Rh3Te3BrCl2 (space group C2/m) by r²SCAN+rVV10 → calculated band gap 0.86 eV
NiCa (space group Pm-3m) by DFT-r2SCAN → maximum local magnetic moment 0.52 μ_B, magnetization 0.06 T, unsigned degree of spin polarisation at E_F 44 %, FM stabilisation energy against the most favourable competing order 3.8 meV per magnetic atom
trigonal cesium antimony bromide by DFT-HSE06 → calculated smallest direct gap 2.50 eV; vs experimental value: optical gap = 2.3 eV (powder)
Nb2Hf3N6 (space group P4/mmm) by DFT-r2SCAN → mean atomic volume 11.9 Å³ per atom
MnAg2TeO6 (space group R-3) by DFT-PBE → formation energy -0.71 eV atom⁻¹
RhFeF6 (space group R-3) by DFT-r2SCAN → G-modulus 37 GPa, modulus of elasticity in tension 86 GPa
matlockite-type yttrium oxychloride by rev-vdW-DF2 → magnetic moment per atom 0.00 Bohr magnetons per atom
Ba2MnTeO6 (space group Fm-3m) by spin-polarised G₀W₀@r²SCAN (with PBEsol+U's spin-orbit coupling added) → energy separation between spin-up and spin-down conduction band minima from single-shot GW on r2SCAN with SOC 0.00 eV, E_g (r²SCAN+G₀W₀+SOC) 2.33 eV, energy of the lowest unoccupied d level above the conduction band minimum (G0W0 on r2SCAN, with SOC) 3.12 eV
TlIn3Te6 (space group Pm) by DFT-r2SCAN → magnetic moment per atom 0.00 Bohr magnetons per atom
Au5KRb (space group R-3m) by DFT-r2SCAN → mean atomic volume 27.6 Å³ per atom
TiCr2O5 (space group Cc) by r²SCAN+U → crystal density 4.71 g/cm³, energy relative to competing phases 18 meV/atom
Al4BaS7 (space group Fmm2) by r²SCANh → calculated smallest direct gap 3.67 eV, crystal density 2.87 g/cm³, energy relative to competing phases 19 meV/atom